{"compound": "In2AlF6", "space_group": "C2/m, No. 12", "system": "oxygen on the fluorine site (2-fold site), 8.33% O-doped", "method": "HSE06", "remark": "doubtful: the average over energy may be far from the value at the Fermi level itself, and can even change the other way", "electronic density of states near the Fermi level (within about 0.4 eV) [states/eV per atom]": 0.143}
{"compound": "AgCu9", "space_group": "P4/m, No. 83", "method": "r²SCAN", "volume [A^3/atom]": 12.0}
{"compound": "Pt3NiO8", "system": "two-dimensional structure", "method": "AM05", "electron affinity (EA) [eV]": 6.47}
{"compound": "(11-20) CoNi2Cu surface", "space_group": "R-3m, No. 166", "system": "7.4-Å-thick slab", "method": "BEEF-vdW", "net magnetic moment μ [μB/atom]": 0.74}
{"compound": "Rh3Zn2Sb", "space_group": "P-3m1", "system": "(11-20) surface, 6.5 Å film", "method": "HSE06", "electronic density of states near the Fermi level (within about 0.2 eV) [states/eV per atom]": 0.353}
{"compound": "tetragonal PbTiO3", "method": "GGA-PBEsol", "C44 [GPa]": 57.20, "Poisson's ratio (Voigt–Reuss–Hill average)": 0.258, "isotropic aggregate V_P [km s⁻¹]": 4.247, "speed of sound (shear waves, polycrystal) [km s⁻¹]": 2.426, "θ_D from elastic constants [K]": 345.0, "measured": "C44 = 65.1 GPa (Brillouin scattering), Poisson's ratio = 0.2 (tetragonal perovskite), Debye temperature = 337 K (polycrystal, calorimetric, specific heat)"}
{"compound": "ZrFe4Si2", "space_group": "P42/mnm", "system": "(100) surface, 10.3 Å film", "method": "LDA", "electronic density of states near the Fermi level (within about 0.2 eV) [states/eV per atom]": 0.876, "spin polarization ratio near the Fermi energy [%]": -11.40, "maximum site-projected spin moment [μ_B]": 2.249}
{"compound": "GeAs2Te4", "space_group": "R-3m, No. 166", "method": "r2SCAN+rVV10", "cell length a [Å]": 4.087, "c-axis lattice parameter [Å]": 40.43, "measured": "a = 4.083, c = 40.38 Å (trigonal)"}
{"compound": "Ni2AuCu", "space_group": "I-4m2, No. 119", "system": "neutral nickel vacancy (site 1 of 2), 32-atom supercell, referenced to the pure elements", "method": "GGA-PBEsol", "formation energy E_f [eV]": 0.86}
{"compound": "Pt4Pd4Bi", "space_group": "I4/mmm, No. 139", "system": "neutral bismuth antisite on the palladium site, 27-atom supercell, referenced to the pure elements", "method": "HSE06", "remark": "doubtful: it includes the strain energy of another functional's geometry", "formation energy E_f [eV]": 0.06}
{"compound": "SrFeO2Cl", "space_group": "C2/m", "method": "r²SCAN", "remark": "not the ground state", "net magnetic moment μ [μB/atom]": 1.00}
{"compound": "(100) Ag2Cu5 surface", "space_group": "I4/mmm, No. 139", "system": "6.9-Å-thick slab", "method": "r²SCAN", "average nearest-neighbor distance [Å]": 2.492, "vertical distance between the film's topmost and bottommost nuclei [Å]": 5.683, "minimum nearest-neighbour distance [Å]": 2.372}
{"compound": "Zn5S4Te", "space_group": "I-4", "system": "(100) surface, 13.0 Å film", "method": "HSE06", "surface energy σ [J m-2]": 0.87}
{"compound": "CoNi4Cu3", "space_group": "P3m1, No. 156", "method": "HSE06", "electronic density of states near the Fermi level (within about 0.2 eV) [states/eV per atom]": 0.316, "spin polarization ratio near the Fermi energy [%]": -26.13, "maximum site-projected spin moment [μ_B]": 2.157}
{"compound": "(101) La2Cu2Ga surface", "space_group": "P4/mbm, No. 127", "system": "3.5-Å-thick slab", "method": "WC", "electron work function [eV]": 2.11}
{"compound": "Y3Sb2S", "space_group": "P-3m1, No. 164", "method": "PET-OMAD-S (machine-learned potential)", "volume [A^3/atom]": 25.6}